Simulation summary

PBEsol predicts that a (11-20)-oriented surface of rhombohedral PdNi (No. 166) (6.6 Å slab) has a work function of 4.63 eV.
HSE06@PBE predicts that the (001) surface of LiAgF4 (P21/c) (8.1 Å film) has an electron affinity of 7.36 eV.
revPBE gives a (110)-oriented surface of cubic VMn (No. 221) (8.0 Å slab) (remark: doubtful: it includes the strain energy of another functional's geometry) a surface energy of 2.97 J/m².
PBEsol gives the Nb_Te defect in monoclinic Rb2TeSe4 (No. 12) (x_Nb = 25%) a net spin moment of the cell of 1 μB and a largest spin moment on one atom of 0.650 μB.
PBEsol predicts that a (010)-oriented surface of monoclinic Sb4Te5Se (No. 8) (6.3 Å slab) has a surface energy of 0.42 J/m².
WC gives a (11-20)-oriented surface of trigonal MoSi3C4 (No. 156) (6.2 Å slab) (remark: doubtful: it includes the strain energy of another functional's geometry) a surface energy of 2.56 J/m².
HSE06@PBE gives a (110)-oriented surface of cubic diamond (C) (15.1 Å layer with hydrogen surface passivation) a calculated band gap of 2.71 eV. When bulk C (diamond, Fd-3m) is measured, the band gap is 5.47 eV.
PBE predicts that the Zn_Ga defect (4-fold site) in cubic Ga3Te4 (No. 227) (x_Zn = 16.7%) has a density of states within about 0.4 eV of the Fermi level of 0.267 states/eV per atom.
optB88-vdW predicts that a sheet of NbSe2 (P63/mmc) (3 layers) has a density of states within about 0.2 eV of the Fermi level of 0.876 states/eV per atom.
PBE predicts that tetragonal LaNi2P2 (No. 139) has a density of states within about 0.4 eV of the Fermi level of 0.460 states/eV per atom.
PBEsol predicts that the Nb_Ta defect (3-fold site) in epsilon-TaN (No. 189) (1 out of 18) has a lattice constant a of 5.185 Å, a lattice constant c of 2.897 Å, a mean distance from the doped site to its 3 nearest neighbours of 2.046 Å and a change in volume per atom of -0.018 %.
PBE predicts that a (11-20)-oriented surface of rhombohedral MgInAlO4 (No. 160) (4.9 Å slab) has an ionization potential of 5.49 eV.